First-principles data

At the r²SCAN level, post-perovskite IrCaO3 shows a net spin moment of 0.2 μ_B/atom. When IrCaO3 (Cmcm) is measured, the saturation moment per atom is 0.008 μB (polycrystal, 5 K, SQUID magnetometry).